{"compound": "Ac3Ge", "space_group": "P63/mmc", "method": "PET-OMat-S (machine-learned potential)", "bulk modulus K [GPa]": 36}
{"compound": "Sn2Si3Ge5", "space_group": "Imm2", "method": "DFT (LDA)", "bulk modulus K [GPa]": 72}
{"compound": "cubic Sn4C3Ge", "space_group": "P-43m", "method": "SevenNet-0 (machine-learned potential)", "bulk modulus K [GPa]": 104}
{"compound": "NaCu2", "space_group": "Fd-3m", "system": "on the lattice of NaAg2", "method": "DFT-PBEsol", "calculated electronic band gap [eV]": 0.00}
{"compound": "monoclinic Pb3Ti2SnO9", "space_group": "Cm", "method": "MACE-MPA-0 (machine-learned potential)", "lowest ω_opt(Γ) (< 0 if imaginary) [1/cm]": 40.44}
{"compound": "wurtzite AlN", "space_group": "P63mc", "system": "+0.75% biaxial strain in the (0001) plane", "method": "PET-MAD-S 1.6 (machine-learned potential)", "atomic volume [Å^3/atom]": 10.5, "expt.": "unstrained AlN (P63mc): volume = 10.43 Å³/atom (diffraction)"}
{"compound": "cubic Co2PtGe", "space_group": "Fm-3m", "method": "SevenNet-l3i5 (machine-learned potential)", "atomic volume [Å^3/atom]": 12.8}
{"compound": "monoclinic BiMnSe3", "space_group": "C2/m", "system": "in the unit cell of BiMnS3", "method": "rev-vdW-DF2", "highest spin moment of any atom [μB]": 2.477}
{"compound": "wurtzite Si0.5Ge0.5", "system": "+2.4% [11-20] uniaxial strain", "method": "DFT (LDA)", "lowest ω_opt(Γ) (< 0 if imaginary) [1/cm]": 70.52}
{"compound": "tetragonal NaSbO3 (sodium metaantimonate)", "space_group": "P4/mbm", "method": "DFT-PBE", "remark": "doubtful; without LO-TO splitting", "ω_max(Γ) [1/cm]": 678}
{"compound": "trigonal Sn3Se2Te", "space_group": "P-3m1", "method": "DFT-PBEsol", "a-axis lattice constant [Å]": 4.279, "c-axis length [Å]": 10.47, "ρ [g/cm³]": 6.422, "mean NN distance [Å]": 3.003, "minimum first-shell coordination distance d_min of Sn [Å]": 2.980, "longest Sn–X distance (X = first-shell neighbor) [Å]": 3.116}
{"compound": "orthorhombic SrAl3Ga", "space_group": "Cccm", "method": "DFT-PBE", "formation energy [eV per atom]": -0.27}